Computed values

Crystal  Space group  System  Functional  Result  observed
rhombohedral BaCaBiBr  R-3m  on the lattice of BaCaSbBr  DD-r2SCANH  calculated lowest direct band-gap energy E$_{dir}$ 3.062 eV  -
monoclinic Cu$_{2}$SiSe$_{3}$  Cc  -  DFT (PBEsol)  calculated lowest direct band-gap energy E$_{dir}$ 0.289 eV  -
trigonal ordered Mo$_{0.5}$W$_{0.5}$S$_{1.75}$Te$_{0.25}$  P3m1  -0.8% uniaxial strain along [11-20]  r2SCAN+D3(BJ)  calculated lowest direct band-gap energy E$_{dir}$ 1.150 eV  -
Bi3SbV4O16  P2  +1.6% biaxial strain in the (100) plane  revM06  calculated lowest direct band-gap energy E$_{dir}$ 4.885 eV  -
trigonal ordered TiSnS$_{2.5}$Se$_{1.5}$  P3m1  at 2 GPa  HSE06+D3  calculated lowest direct band-gap energy E$_{dir}$ 0.910 eV  -
C11H24Cl6Ga2Te2  P-1  -  MVS  calculated lowest direct band-gap energy E$_{dir}$ 4.702 eV  -
monoclinic Ag$_{6}$Ge$_{2}$O$_{7}$  P2$_{1}$  -1% uniaxial strain along [001]  HISS  calculated lowest direct band-gap energy E$_{dir}$ 2.132 eV  -
monoclinic Sb$_{2}$AsS$_{2}$  C2/m  +2.25% biaxial strain in the (001) plane  HSEsol  calculated lowest direct band-gap energy E$_{dir}$ 0.687 eV  -
BaCaMg4P4  Cmme  -  LMBJ  calculated lowest direct band-gap energy E$_{dir}$ 1.435 eV  -
15R-ZnS  R3m  -  HSE06 hybrid DFT  calculated lowest direct band-gap energy E$_{dir}$ 3.438 eV  ZnS (sphalerite, F-43m): band gap 3.54 eV (298 K)
rhombohedral Sr$_{2}$CuO$_{2}$I  R-3m  -2.4% biaxial strain in the (0001) plane, other dimensions held  sX-LDA  calculated lowest direct band-gap energy E$_{dir}$ 3.692 eV  -
tetragonal Li$_{2}$ZnSiTe$_{4}$  I-4  -  HSE06 hybrid DFT  calculated lowest direct band-gap energy E$_{dir}$ 2.671 eV; orientationally averaged effective hole mass (harmonic average) 0.395 mₑ  -
trigonal Hf$_{3}$SnS$_{7}$Se  P3m1  -  DSH  calculated lowest direct band-gap energy E$_{dir}$ 2.342 eV  -
trigonal RbNiO$_{6}$I  P312  on the lattice of KNiO6I  HSE06 hybrid DFT  calculated lowest direct band-gap energy E$_{dir}$ 3.253 eV  -
α-GeSe  Pnma  -  GW (G₀W₀@r2SCAN)  calculated lowest direct band-gap energy E$_{dir}$ 1.347 eV  smallest direct gap 1.15 eV (single crystal, room-temperature absorption)
C9H8INO2S  P-1  at 1.5 GPa  r2SCAN+D3(BJ)  calculated lowest direct band-gap energy E$_{dir}$ 3.041 eV  -